DFT results

Calculations on Au6 Pd5 in Cmmm, #65 with DFT-r2SCAN yield a mean Bader charge (Pd) of 0.11 e and a mean Bader charge (Au) of -0.09 e.

With DFT-r2SCAN, we obtain for In1 Pd1 Y1 in Pnma, #62 a mean Bader charge (Y) of 1.67 e, a mean Bader charge (Pd) of -1.46 e and a mean Bader charge (In) of -0.21 e.

Calculations on C₁₀H₁₂F₈ in P2₁/c, #14 with r2SCAN+rVV10 yield an electrons per atom (filled shells, C 2p) of 2.6, a band centre from the valence band top (filled shells, C 2p) of -3.73 eV, an electrons per atom (filled shells, H 1s) of 0.7, a band centre from the valence band top (filled shells, H 1s) of -3.69 eV, an electrons per atom (filled shells, F 2p) of 5.4 and a band centre from the valence band top (filled shells, F 2p) of -4.17 eV.

Calculations on Cu1 Mg5 in C2/m, #12 with DFT-r2SCAN yield a colour CIELAB (L*) of 95, a colour CIELAB (a*) of 0.00, a colour CIELAB (b*) of 0.00 and a colour CIELAB (C*) of 0.00.

Calculations on Mo15 S19 Sn2 in P6₃/m, #176 with DFT-r2SCAN yield a mean Bader charge (Sn) of 1.15 e, a mean Bader charge (Mo) of 0.98 e and a mean Bader charge (S) of -0.90 e.

Calculations on Br2 Cl2 Hg1 K2 in Pbam, #55 with r2SCAN+rVV10 yield a distance to the next valence band of 0.00 eV.

Calculations on Ga2 La1 Mg1 Ni1 in Imm2, #44 with DFT-r2SCAN yield a mean Bader charge (La) of 1.45 e, a mean Bader charge (Mg) of 1.46 e, a mean Bader charge (Ni) of -1.24 e and a mean Bader charge (Ga) of -0.84 e.

Calculations on Cu4 Ni1 in I4/mmm, #139 with DFT-r2SCAN yield a nearest neighbours (Ni–Cu) of 2.48 Å and a nearest neighbours (Cu–Cu) of 2.52 Å.

In experiments on Ca2MgWO6 (P21/c), the volume is 11.60 Å³/atom (293 K, diffraction). With DFT-r2SCAN, we obtain for Ca2MgWO6 in P21/c a volume of 11.6 Å³ per atom.

Calculations on Ca2 Ge1 Pt3 in R3̄m, #166 with DFT-r2SCAN yield an energy of formation of -1.00 eV per atom.

Calculations on Cu1 In1 Mg1 Y1 in F4̄3m, #216 with DFT-r2SCAN yield a states at the Fermi level per eV per atom of its element (Y 4d) of 0.57, a states at the Fermi level per eV per atom of its element (Cu 3d) of 0.067, a states at the Fermi level per eV per atom of its element (In 5s) of 0.011 and a states at the Fermi level per eV per atom of its element (In 5p) of 0.34.

Calculations on Ba1 In1 Ir1 Mg2 in P4/mmm, #123 with DFT-r2SCAN yield a states at the Fermi level of 0.46 per eV per atom.